{"compound": "C₁₆H₁₀ZnN₄S₄", "space_group": "C2", "system": "biaxially strained by -1% in the (010) plane", "method": "rVV10", "volume per atom [Å³/atom]": 12}
{"compound": "NaLiSnF6", "space_group": "P312", "method": "LDA", "volume per atom [Å³/atom]": 11}
{"compound": "Xe", "space_group": "P6₃/mmc", "system": "external pressure of 4 GPa", "method": "r2SCAN+rVV10", "volume per atom [Å³/atom]": 42}
{"compound": "β-CuCNS", "space_group": "R3m", "experiment": "CuCNS (Pbca): volume = 16.53 Å³/atom (diffraction)", "method": "PBEsol", "volume per atom [Å³/atom]": 17}
{"compound": "P₄S₉", "space_group": "P2₁/c", "experiment": "volume = 25.03 Å³/atom (diffraction)", "method": "rVV10", "volume per atom [Å³/atom]": 25}
{"compound": "ZrSn2S4Se2", "space_group": "Cm", "system": "+1.6% uniaxial strain along [010]", "method": "HSE06+D3", "volume per atom [Å³/atom]": 25}
{"compound": "Ba₂Cu₂ZnO₂S₂", "space_group": "I4/mmm", "method": "LDA+U", "volume per atom [Å³/atom]": 16}
{"compound": "Mo₃S₄Se₂", "space_group": "Cm", "method": "r2SCAN+D3(BJ)", "volume per atom [Å³/atom]": 19}